Simulation summary

formula & space group & system & theory & calculated bandgap [eV] & measured \\
\hline
rhombohedral SrPb2Al3Ge3H3 & R3, No. 146 & - & r²SCAN & 0.4 & - \\
rock-salt CaTe & Fm-3m & - & HSE & 2.2 & optical gap 4.1 eV \\
orthorhombic HfMoSi(0 0 1) surface & Pnma, No. 62 & 8.2 Å slab & GGA-PBE & 0.0 & - \\
Ga2Al3As5 & Cm & (11-20) surface, 4.0 Å film & GGA-PBEsol & 1.7 & - \\